1. Al₇As₃Sb₄ (R3, #146): r²SCAN density 4.033 g/cm³, mean distance to the nearest neighbour 2.537 Å, lattice constant a 11.15 Å, lattice constant c 10.33 Å, mean distance from the Al site to its 4 nearest neighbours 2.585 Å
2. MnNiGa2 (P4/mmm): MACE-MPA-0 (machine-learned potential) (remark: doubtful: it relaxed to a cell whose proportions differ from the given one's by over 8%; without LO-TO splitting) highest zone-center phonon 185 cm-1
3. Au₂GaSn₂ (Cmc2₁, #36), -1.2% uniaxial strain along [010]: r²SCAN lattice constant a 4.307 Å, lattice constant b 12.87 Å, lattice constant c 8.671 Å, density 9.691 g/cm³, mean distance to the nearest neighbour 2.684 Å, shortest distance from Ga to its first shell of neighbours 2.630 Å
4. Bi₂TeO₆ (Cmce, #64), -3% biaxial strain in the (100) plane, other dimensions held: HSE06 calculated smallest direct gap 3.124 eV
5. V₂GaO₆ (C2/m, #12): optB88-vdW (remark: doubtful: it includes the strain energy of another functional's geometry) formation energy -2.39 eV/atom
6. Mo3S3SeTe2 (Cm): rev-vdW-DF2 calculated smallest direct gap 0.905 eV
7. ordered Ga₀.₂In₀.₆Al₀.₂N (R3m, #160), -2.25% uniaxial strain along [11-20]: HSE06 calculated band gap 1.07 eV
8. ordered MgSnS₁.₅Se₀.₅ (R-3m, #166): MS0 formation energy -0.88 eV/atom
9. ScHf₂VC₄ (P2/m, #10): GGA-PBEsol volume 11.3 Å³/atom
10. Pb₃STe₂ (P3m1, #156): LDA (remark: doubtful) calculated smallest direct gap 0.508 eV
11. CaInAlSe4 (I-4), +1% biaxial strain in the (100) plane: HSE06 calculated smallest direct gap 3.315 eV, energy relative to the unstrained cell 0.625 meV/atom, mean in-plane stress, positive in tension 0.359 GPa
12. NaBaPbNbO₆ (F-43m, #216): rev-vdW-DF2 (remark: doubtful) hole mass (harmonic mean over directions) 1.502 m_e
13. ordered GaSb₀.₂₅As₀.₇₅ (P6₃mc, #186), on the lattice of Ga4SbP3: GFN1-xTB (tight binding) elastic constant C44 20.47 GPa, Poisson's ratio (Hill average) 0.340, longitudinal speed of sound in a polycrystal 4.522 km/s, transverse speed of sound in a polycrystal 2.229 km/s, elastic Debye temperature 258.8 K
14. KAlSe2 (I4/mcm), +1.2% biaxial strain in the (001) plane: GGA-PBEsol median energy of the optical transitions 5.804 eV, energy relative to the unstrained cell 1.173 meV/atom, mean in-plane stress, positive in tension 0.642 GPa
15. orthorhombic CaVO₃, at 4 GPa: GGA-PBEsol (remark: doubtful) volume 10.3 Å³/atom
16. KIrSe2 (P-3m1): GGA-PBEsol (remark: doubtful) mean electronic relative permittivity 10.36, long-wavelength refractive index (mean over directions) 3.219
17. Na₃Ba₃As₂Bi (P-62m, #189): LDA hole mass (harmonic mean over directions) 0.191 m_e
18. InAl3P4 (P3m1): SOGGA calculated band gap 1.31 eV
19. In2Ge2O7 (Fd-3m), +2.4% uniaxial strain along [110]: PET-OMat-S (machine-learned potential) volume 11.1 Å³/atom [measured: unstrained In2Ge2O7 (C2/m): volume = 12.54 Å³/atom (diffraction)]
20. TiVF₆ (I4/mmm, #139): r²SCAN (remark: doubtful) electron effective mass 1.56 m_e
21. Mo2Ni (I4/mcm), +1.6% biaxial strain in the (001) plane: WC calculated band gap 0.00 eV
22. Sr₂Cu₂MgO₂Se₂ (I4/mmm, #139), at 4 GPa: r²SCAN hole mass (harmonic mean over directions) 0.640 m_e
23. C12H14Ru (P212121), at 1.5 GPa: r²SCAN+D3(BJ) longest distance from H to its first shell of neighbours 1.098 Å
24. MgNi₅ (Cmmm, #65): GGA-PBEsol lattice constant a 3.558 Å, lattice constant b 10.68 Å, lattice constant c 3.532 Å, density 7.864 g/cm³, mean distance to the nearest neighbour 2.446 Å